Computed values

Compound  Space group  System  Theory  Remark  Result  experimental value
Pb$_{3}$Si$_{13}$  #160  external pressure of 6 GPa  v2-sregTM  -  density of states within about 0.4 eV of the Fermi level 0.154 states/eV per atom  -
ordered Ta$_{2.5}$Nb$_{2.5}$Mn  #25  Pmm2 ordering, 34% unlike pairs  optB88-vdW  -  density of states within about 0.4 eV of the Fermi level 1.031 states/eV per atom  -
Ti$_{6}$W$_{5}$Al  #71  +1.5% uniaxial deformation along [100]  r2SCAN  -  density of states within about 0.4 eV of the Fermi level 1.063 states/eV per atom; energy relative to the unstrained cell 1.842 meV/atom; uniaxial stress, positive in tension 2.701 GPa  -
ordered Ba$_{1.5}$Sr$_{0.5}$MnO$_{3}$  #5  -  PBEsol  -  density of states within about 0.4 eV of the Fermi level 0.172 states/eV per atom; spin polarisation near the Fermi level -21.27 %; largest spin moment on one atom 3.141 μB  -
Ni$_{2}$Pd$_{4}$Au$_{3}$In$_{3}$  #156  -  rSCAN  -  density of states within about 0.4 eV of the Fermi level 0.527 states/eV per atom  -
ScGe$_{3}$BiTe$_{6}$  #160  external pressure of 4 GPa  r²SCAN+rVV10  doubtful: the average over energy may be far from the value at the Fermi level itself, and can even change the other way  density of states within about 0.4 eV of the Fermi level 0.291 states/eV per atom  -
CuClI  #1  P1 ordering, 50% unlike pairs  PBEsol  -  density of states within about 0.4 eV of the Fermi level 0.539 states/eV per atom; energy relative to the P-1 order with 54% unlike pairs 9.722 meV/atom  -
Ge3Sb2Se3Te3  R3m  -  rev-vdW-DF2  -  density of states within about 0.4 eV of the Fermi level 0.222 states/eV per atom  -
Co$_{2}$PtTiGe  #38  external pressure of 6 GPa  MS-PBEl  -  density of states within about 0.4 eV of the Fermi level 0.625 states/eV per atom; largest spin moment on one atom 1.357 μB  -
W$_{3}$Hf$_{2}$Ta$_{3}$C$_{8}$  #10  -  HSE06  -  density of states within about 0.4 eV of the Fermi level 0.243 states/eV per atom  -
Mn$_{2}$Ga$_{5}$  #127  -  PBEsol  -  density of states within about 0.4 eV of the Fermi level 0.452 states/eV per atom; spin polarisation near the Fermi level -20.85 %; largest spin moment on one atom 2.153 μB  ordered moment 1.777 μB (for Mn, neutron diffraction)
Pb2CdSnTe4  Cccm  -1.6% uniaxial strain along [100]  r2SCAN  -  density of states within about 0.4 eV of the Fermi level 0.072 states/eV per atom; energy relative to the unstrained cell 1.436 meV/atom; uniaxial stress, positive in tension -0.855 GPa  -